Simulation summary

Calculations on AuBaSi2Ge in #107 with r2SCAN+D3(BJ) yield a calculated bandgap of 0.00 eV.
With DFT (PBEsol), we obtain for Li2Ca in #227 (in the unit cell of CaAl2) an electron-phonon mass enhancement parameter λ of 0.497 and an electron mean free path λ (300 K) of 4.107 nm.
With AM05, we obtain for SnBa6GeO2 in #225 a calculated bandgap of 0.00 eV.
Calculations on Mg4BrClI6 in #8 with rVV10 yield a hole effective mass (harmonic mean over directions) of 0.654 m_0, a Voigt–Reuss–Hill shear modulus of 9.99 GPa, an isotropic Young's modulus in the Voigt–Reuss–Hill (VRH) scheme of 25.53 GPa, a highest phonon frequency at q = 0 for the cell used in the calculation of 262.4 cm^-1, a mixing energy relative to Mg2BrI3 and Mg2ClI3 in the Pm structure of 0.030 meV atom⁻¹ and a Poisson's ratio (Hill) of 0.278.
With DFT (PBEsol), we obtain for Nb6Pt3CuNi2 in C2/m (at 5 GPa) (remark: without LO-TO splitting) a highest-frequency Γ mode without LO–TO splitting of 280 cm^-1.
Calculations on GaIn3S4Te2 in #8 with r2SCAN meta-GGA yield a ρ_calc of 4.319 g/cm^3, a nearest-neighbor distance averaged over all atoms of 2.452 Å, a lattice parameter a of 12.85 Å, a cell length b of 7.612 Å, a unit-cell edge length c of 7.430 Å and an angle between the a and c axes of the conventional cell of 122.4 deg.
With HSE06 hybrid DFT, we obtain for 2H-VTe2 in P63/mmc a max. atomic spin moment ms of 1.459 μB.
Calculations on Sc2AuCu in Fm-3m with r2SCAN meta-GGA yield a cell volume per atom of 18.2 Å³/atom.
With r2SCAN meta-GGA, we obtain for ScLiC in #216 a cell volume per atom of 12.5 Å³/atom.
With r2SCAN meta-GGA, we obtain for SrAsH in #11 (remark: without LO-TO splitting) a highest-frequency Γ mode without LO–TO splitting of 1998 cm^-1.
Calculations on Ti2Ge2O7 in C2/m (on the lattice of Ti2Si2O7) with DFT (PBEsol) (remark: without LO-TO splitting) yield a highest-frequency Γ mode without LO–TO splitting of 1050 cm^-1.
With r2SCAN meta-GGA, we obtain for NbHf2TiC4 in #25 a cell volume per atom of 11.6 Å³/atom.
With r2SCAN meta-GGA, we obtain for PbSnGe3Si3 in #6 (under biaxial strain of +2% in the (001) plane) a maximum first-shell Pb–neighbour separation r_max of 2.845 Å and a (001) out-of-plane strain of -0.902 %.
With HSE06 hybrid DFT, we obtain for Al2Ru3Mo in #123 a cell volume per atom of 13.6 Å³/atom.
With r2SCAN meta-GGA, we obtain for Mo2Nb3TaC3 in #156 a bulk resistivity at room temperature of 24.6 μΩ cm.
With HISS, we obtain for NiAs-type TiS (under biaxial strain of -1.6% in the (10-10) plane) a cell volume per atom of 14.1 Å³/atom. In experiments on unstrained TiS (P63/mmc), the volume is 15.18 Å³/atom (diffraction).
Calculations on Al3NP2 in #44 (at 15 gigapascals) with HSE06 hybrid DFT yield a calculated lowest direct bandgap of 0.637 eV.
With r2SCAN meta-GGA, we obtain for Zn2InPdBa in #107 a ρ_calc of 6.896 g/cm^3, a nearest-neighbor distance averaged over all atoms of 2.784 Å, a lattice parameter a of 4.813 Å, a unit-cell edge length c of 10.17 Å and a mean bond length between the Zn site and its 2 nearest neighbours of 2.598 Å.
Calculations on ScHf3Ti2 in P-62m with MACE-MPA-0 (machine-learned potential) yield a C44 of 46.39 GPa, a Poisson's ratio (Hill) of 0.299, a vL (polycrystal) of 4.395 km/s, a transverse acoustic velocity vT in polycrystalline form of 2.352 km/s and a Debye temperature from elastic wave velocities of 284.9 K.
With PBEsol+U, we obtain for MnBaSO in #11 (under biaxial strain of +2% in the (010) plane) a calculated bandgap of 2.16 eV.
Calculations on Fe3Se4 in #227 (at 5 gigapascals) with DFT (PBEsol) (remark: doubtful) yield a cell volume per atom of 16.2 Å³/atom. In experiments on Fe3Se4 (C2/m) at ambient pressure, the volume is 17.70 Å³/atom (diffraction).
Calculations on BAl3P3As in #25 with PET-OMat-S (machine-learned potential) yield a cell volume per atom of 19.0 Å³/atom.
With HSE06 hybrid DFT, we obtain for Ga2SbTe4 in #87 an average DOS within approximately ±0.2 eV of the Fermi level of 0.647 states/eV per atom, a Voigt–Reuss–Hill shear modulus of 10.82 GPa, an isotropic Young's modulus in the Voigt–Reuss–Hill (VRH) scheme of 26.09 GPa, a C11 of 33.25 GPa, a C12 of -1.69 GPa and a C13 of 4.92 GPa.
Calculations on ZnBe3S2Se2 in #160 (under biaxial strain of -1.5% in the (0001) plane) with B1WC yield a calculated lowest direct bandgap of 3.595 eV.
Calculations on Mg5Si in #189 with HSE06 hybrid DFT yield a ΔHf of 0.09 eV/atom.
Calculations on Zn3In3AsP2Te3 in Cm with DFT (PBEsol) yield a cell volume per atom of 27.1 Å³/atom.
Calculations on HfCs2Cl6 in #225 with AM05 (remark: doubtful: it includes the strain energy of another functional's geometry) yield a ΔHf of -1.99 eV/atom.
Calculations on Ga2PSb in #122 with BEEF-vdW yield a ΔHf of -0.26 eV/atom.
With HSE06 hybrid DFT, we obtain for HgO in R3m (on the lattice of CdO) an average DOS within approximately ±0.2 eV of the Fermi level of 0.046 states/eV per atom.
Calculations on AlGaNP in #160 with r2SCAN+SOC yield an average DOS within approximately ±0.2 eV of the Fermi level of 0.055 states/eV per atom.
With mBEEF, we obtain for AsP3Te6 in #8 (remark: doubtful: it includes the strain energy of another functional's geometry) a mixing energy relative to As2Te3 and P2Te3 in the C2/m structure of 10.59 meV atom⁻¹.
With DFT (PBEsol), we obtain for Zn4Pd4CaBa in #65 a cell volume per atom of 19.4 Å³/atom.